DFT results

Calculations on K2MgGeO4 [I-4] with DD-r2SCANH yield a calculated smallest direct gap of 7.658 eV.
With PBE0, we obtain for CdZnSi2As4 [I-4] (biaxially strained by +2% in the (100) plane, cell otherwise fixed) a calculated smallest direct gap of 2.032 eV, an energy relative to the unstrained cell of 8.914 meV/atom and a mean in-plane stress, positive in tension of 3.003 GPa.
Calculations on Cu3PSe4 [P-43m] (biaxially strained by +1% in the (001) plane, cell otherwise fixed) with HSE06 (remark: doubtful) yield a calculated smallest direct gap of 0.673 eV. When Cu3PSe4 (Pmn21) is measured, the optical gap is 1.4 eV (at room temperature, by diffuse reflectance, on a powder).
With HSE06, we obtain for Mg3Nb2O8 [C2/m] (uniaxial strain ε = -1.5% along [001]) a calculated smallest direct gap of 6.218 eV, an energy relative to the unstrained cell of 1.288 meV/atom and a uniaxial stress, positive in tension of -2.311 GPa.
Calculations on 4H-SiC [P6_3mc] ([0001]–[1-100] shear strain: +1.5%) with HSE06 yield a calculated smallest direct gap of 4.367 eV, an energy relative to the unstrained cell of 1.235 meV/atom and a shear stress of 2.564 GPa. Measurements on unstrained SiC (cubic, F-43m) find a smallest direct gap of 6.0 eV (300 K).
With ωB97X, we obtain for chalcopyrite ZnSnN2 (under 5 GPa pressure) a calculated smallest direct gap of 6.071 eV.
Calculations on Cs2LiInF6 [P-3m1] with HSE06 yield a calculated smallest direct gap of 7.732 eV.
Calculations on MgAl2B2O7 [R32] with HSE12s yield a calculated smallest direct gap of 6.827 eV.
Calculations on elpasolite Cs2LiLaCl6 with DD-RSH-CAM yield a calculated smallest direct gap of 8.232 eV.
With MS2, we obtain for B4N3P [Cm] a calculated smallest direct gap of 1.373 eV.
Calculations on SrCd2F6 [P-31m] with B3LYP+SOC yield a calculated smallest direct gap of 6.629 eV.
With r²SCAN, we obtain for Cs2ClBr [P4/mmm] a calculated smallest direct gap of 5.079 eV.
Calculations on GeS2 [Fdd2] (uniaxial strain ε = -0.8% along [010]) with HSE12s yield a calculated smallest direct gap of 3.708 eV, an energy relative to the unstrained cell of 0.321 meV/atom and a uniaxial stress, positive in tension of -0.452 GPa.
With HSE06, we obtain for MgCd3S3Te [Pmn2_1] (lattice fixed to that of MgHg3S3Te) a calculated smallest direct gap of 2.304 eV.
With TASK, we obtain for Sc2AlN3 [P-3m1] ((0001) biaxial strain, ε = -0.5%) a calculated smallest direct gap of 2.688 eV.
With DD-RSH-CAM, we obtain for Ba4CdTe5 [I4/mmm] (lattice fixed to that of Ba4SrTe5) a calculated smallest direct gap of 1.660 eV.
With WC, we obtain for Sr2CdPbS4 [P2/m] a calculated smallest direct gap of 2.110 eV.
Calculations on RbAgSnCl6 [P312] with rSCAN yield a calculated smallest direct gap of 2.260 eV.
Calculations on IO2F [Cc] with HSE06+D3(BJ) (remark: doubtful: it relaxed to a cell whose proportions differ from the given one's by over 8%) yield a calculated smallest direct gap of 4.482 eV.
Calculations on delafossite YCuO2 [R-3m] with HSE06 yield a calculated smallest direct gap of 4.046 eV.
With PBEsol, we obtain for triclinic CaGe2O5 ((100) biaxial strain, ε = +1%) a calculated smallest direct gap of 2.559 eV.
Calculations on CsRbSn2O3 [R-3m] with HISS yield a calculated smallest direct gap of 1.988 eV.
Calculations on Sn3ZrSe8 [P-3m1] with rVV10 yield a calculated smallest direct gap of 0.659 eV.
Calculations on Ca2PbCl6 [C2/m] with MS1 yield a calculated smallest direct gap of 4.178 eV.
With B1WC, we obtain for Mg3MoP4 [Pmn2_1] (uniaxial ε_[100] = +1%, ε_⊥ = 0) a calculated smallest direct gap of 1.656 eV.
With PBEsol, we obtain for ScInGaN3 [P3m1] a calculated smallest direct gap of 1.748 eV.
With HSE06, we obtain for Li3SbS4 [P-43m] ((001) biaxial strain, ε = +1%) a calculated smallest direct gap of 2.435 eV.
With LDA, we obtain for CaPbF6 [R-3] (remark: doubtful: it relaxed to a cell whose proportions differ from the given one's by over 8%) a calculated smallest direct gap of 3.941 eV.
With HSE06, we obtain for CdGa2Se4 [P-42m] a calculated smallest direct gap of 1.963 eV. Experimentally, CdGa2Se4 (thiogallate, I-4) has a smallest direct gap of 2.32 eV (300 K, allowed transition, optical).
Calculations on chalcopyrite ZnSiAs2 [I-42d] (at 0.5 GPa) with HSE06 yield a calculated smallest direct gap of 1.786 eV. In the lab, ZnSiAs2 (chalcopyrite, I-42d) at ambient pressure shows a smallest direct gap of 2.13 eV (300 K, A transition, pseudodirect material).
With evGW0@r2SCAN, we obtain for chalcopyrite ZnGeAs2 [I-42d] (+2.4% biaxial strain in the (110) plane) a calculated smallest direct gap of 0.796 eV. In the lab, unstrained ZnGeAs2 (I-42d) shows a band gap of 1.15 eV.
With r2SCAN0, we obtain for CdZnS2 [R3m] (uniaxial strain ε = -1.6% along [0001]) a calculated smallest direct gap of 3.459 eV.